Compound  Symmetry  Case  Functional  Remark  Result  lab value
Mn2Co4AlGe  P4/mmm  -  WC  -  density of states within about 0.2 eV of the Fermi level 0.409 states/eV per atom; spin polarisation near the Fermi level 93.65 %; largest spin moment on one atom 2.766 μB  -
Nb2S3Te  -  2D sheet  r²SCAN+rVV10  -  density of states within about 0.2 eV of the Fermi level 0.752 states/eV per atom  -
Sc4Ag2CuAl  R-3m  -  LDA  -  density of states within about 0.2 eV of the Fermi level 0.906 states/eV per atom  -
CrNb4  I4/m  keeping the TaNb4 lattice  r²SCAN  -  density of states within about 0.2 eV of the Fermi level 1.348 states/eV per atom  -
MnGa4  Im-3m  -  r²SCAN  not the ground state  density of states within about 0.2 eV of the Fermi level 0.282 states/eV per atom; spin polarisation near the Fermi level 68.16 %; largest spin moment on one atom 1.146 μB; orbital moment of the most magnetic element -0.005 μB  ordered moment 0.8 μB (cubic PtHg4 type, for Mn, 1.5 K, neutron powder diffraction)
AgInSeTe  R3m  (0001) plane strained biaxially by +1.2%  WC  -  density of states within about 0.2 eV of the Fermi level 0.283 states/eV per atom  -
TiVGe4  F222  (001) plane strained biaxially by +1.6%  optB88-vdW  -  density of states within about 0.2 eV of the Fermi level 0.479 states/eV per atom  -
Na2AgAuSe2  P-6m2  keeping the Na2AgAuTe2 lattice  MS0  -  density of states within about 0.2 eV of the Fermi level 0.072 states/eV per atom  -
Hg2ZnS2Se  I4mm  keeping the Cd2ZnS2Se lattice  GGA-PBEsol  -  density of states within about 0.2 eV of the Fermi level 0.350 states/eV per atom  -
Ni2Cu2Al3  I4mm  (001) in-plane biaxial strain of +2.4%, no out-of-plane cell relaxation  TM  -  density of states within about 0.2 eV of the Fermi level 0.355 states/eV per atom  -
RhAg3Cu4  P2/m  -  SCAN+rVV10  -  density of states within about 0.2 eV of the Fermi level 0.449 states/eV per atom  -
BaRh2Sn  P63/mmc  -3% biaxial strain in the (10-10) plane  GGA-PBEsol  doubtful: the cell may not be fully relaxed  density of states within about 0.2 eV of the Fermi level 0.580 states/eV per atom; mean in-plane stress, positive in tension -3.251 GPa  -
MnPt5  Cmmm  -  r²SCAN  -  density of states within about 0.2 eV of the Fermi level 0.803 states/eV per atom; spin polarisation near the Fermi level 19.77 %; largest spin moment on one atom 3.929 μB  -
Pt3AuZn4  P4/mmm  +0.5% [100] uniaxial strain  r²SCAN  -  density of states within about 0.2 eV of the Fermi level 0.227 states/eV per atom; energy relative to the unstrained cell 0.136 meV/atom; uniaxial stress, positive in tension 0.732 GPa  -
TiWSe4  P2/m  on the lattice of HfWSe4  rVV10  -  density of states within about 0.2 eV of the Fermi level 0.721 states/eV per atom; shear modulus (Hill average) 22.05 GPa; Young's modulus (Hill average) 53.21 GPa; Poisson's ratio (Hill average) 0.207  -
ScPt2Cd  P4/mmm  at a pressure of 20 GPa  GGA-PBEsol  -  density of states within about 0.2 eV of the Fermi level 0.250 states/eV per atom; mean Fermi velocity 8.174 10⁵ m/s  -
Mo2Au  I4/mmm  keeping the Ta2Au lattice  OFR2  -  density of states within about 0.2 eV of the Fermi level 0.984 states/eV per atom; mean Fermi velocity 4.051 10⁵ m/s  -
Sc4RhCo2Hg  R-3m  -  HSE  -  density of states within about 0.2 eV of the Fermi level 0.384 states/eV per atom; spin polarisation near the Fermi level 6.84 %; largest spin moment on one atom 1.817 μB  -
TiPd2Ag4  C2/m  -1% [010] uniaxial strain  GGA-PBEsol  -  density of states within about 0.2 eV of the Fermi level 0.475 states/eV per atom; energy relative to the unstrained cell 0.202 meV/atom; uniaxial stress, positive in tension -0.402 GPa  -
Fe3Al2Ga  P-3m1  -  PBEsol+SOC  -  density of states within about 0.2 eV of the Fermi level 1.088 states/eV per atom; largest spin moment on one atom 0.783 μB; largest orbital moment on one atom, in size 0.047 μB  -
Mn2Pd4InSb  R-3m  -  GGA-PBEsol  -  density of states within about 0.2 eV of the Fermi level 0.477 states/eV per atom; spin polarisation near the Fermi level -22.46 %; largest spin moment on one atom 3.976 μB  -
Sc2Sn3  Immm  -  GGA-PBEsol  -  density of states within about 0.2 eV of the Fermi level 0.602 states/eV per atom  -
Nb3Mo3SiGe  R3  -  HISS  -  density of states within about 0.2 eV of the Fermi level 0.250 states/eV per atom  -
Mn2AlB2 MAB phase  Cmmm  +2.4% biaxial strain in the (100) plane, other dimensions held  GGA-PBEsol  -  density of states within about 0.2 eV of the Fermi level 0.539 states/eV per atom; spin polarisation near the Fermi level 44.69 %; largest spin moment on one atom 0.491 μB; energy relative to the unstrained cell 14.28 meV/atom; mean in-plane stress, positive in tension 10.31 GPa  unstrained Mn2AlB2 (Cmmm): ordered moment 0.71 μB (for Mn, at 1.6 K, by neutron diffraction)
Nb8Au  I4/mmm  (001) plane strained biaxially by -1%  r²SCAN  -  density of states within about 0.2 eV of the Fermi level 0.857 states/eV per atom; energy relative to the unstrained cell 2.987 meV/atom; mean in-plane stress, positive in tension -2.663 GPa  -
MoRh  Cmmm  -  r²SCAN  -  density of states within about 0.2 eV of the Fermi level 0.862 states/eV per atom; mean Fermi velocity 3.644 10⁵ m/s  -
MgZn2  C2/c  (001) plane strained biaxially by +1%  WC  -  density of states within about 0.2 eV of the Fermi level 0.247 states/eV per atom  -
scandium disilicide  Cmcm  -  GGA-PBEsol  -  density of states within about 0.2 eV of the Fermi level 0.369 states/eV per atom  -
Zr8V  I4/mmm  +1.5% biaxial strain in the (001) plane  GGA-PBEsol  -  density of states within about 0.2 eV of the Fermi level 1.488 states/eV per atom; mean in-plane stress, positive in tension 1.787 GPa  -
Hf3Zr3CoBi2  P-62m  +1% biaxial strain in the (0001) plane  r²SCAN  -  density of states within about 0.2 eV of the Fermi level 0.634 states/eV per atom; energy relative to the unstrained cell 2.591 meV/atom; mean in-plane stress, positive in tension 2.125 GPa  -
BaRuAs  P4/nmm  -  rVV10+SOC  -  density of states within about 0.2 eV of the Fermi level 0.754 states/eV per atom  -
TiVCSi  P-3m1  -0.8% uniaxial strain along [0001]  HSE12s  -  density of states within about 0.2 eV of the Fermi level 0.316 states/eV per atom; energy relative to the unstrained cell 0.818 meV/atom; uniaxial stress, positive in tension -2.468 GPa  -